Calculated properties

C₅₁H₃₃Cl₃O₄S₄ (P1), at 2 GPa / r2SCAN+D3(BJ)-ATM (remark: doubtful: the cell isn't fully relaxed) / calculated band gap 2.7 eV
K₂CO₃ (pearl ash) (P2₁/m), at the lattice parameters of Ag₂CO₃ / HSE06 / calculated band gap 7.1 eV
AgInTe2 (I-42d), +1% biaxial strain in the (100) plane / LDA / calculated band gap 0.0 eV; vs measured: unstrained AgInTe2 (I-42d): band gap = 1.04 eV
KAg₃ZnC₆N₆ (P312), at the lattice parameters of KAg₃CdC₆N₆ / DSH / calculated band gap 6.3 eV
In₂AlGaSe₄ (P1) / HSE06 / calculated band gap 0.7 eV
Mg₂In₂O₅ (P6₃/mmc) / HSE12s / calculated band gap 3.2 eV
V₂RhAuNi₈ (P4̄m2) / PBEsol / calculated band gap 0.0 eV
Ba₃Mg₂Cu₂Bi₄ (P3̄m1) / HSE06 / calculated band gap 0.5 eV
TiCu₃ (Pm3̄m), at the lattice parameters of TiPd₃ / HISS / calculated band gap 0.0 eV
AsCl₅ (arsenic(V) chloride) (C2/m), at 2 GPa / TASK / calculated band gap 2.0 eV
La₂Y₃LuO₉ (P3m1), -3.6% [0001] uniaxial strain, lateral dimensions fixed / HSE06@PBE / calculated band gap 5.6 eV
Sc₂GaF₉ (P3̄m1) / GLLB-SC / calculated band gap 11.3 eV
PtCu3 (Pm-3m), -2% biaxial strain in the (110) plane / HSE06 / calculated band gap 0.0 eV; vs measured: unstrained PtCu3 (ordered L1_2, Pm-3m): band gap = 0 eV (metallic, no gap)
MgCd3Se2Te2 (P3m1) / WC / calculated band gap 0.5 eV
BaCoC₂O₆ (R3̄m), spin-unpolarized / HSE06 (remark: doubtful: the cells may be in different spin or electronic states, so their differences needn't come from the stated change) / calculated band gap 0.0 eV
Al₂TeSe₄ (C2/m) / DD-RSH-CAM / calculated band gap 2.3 eV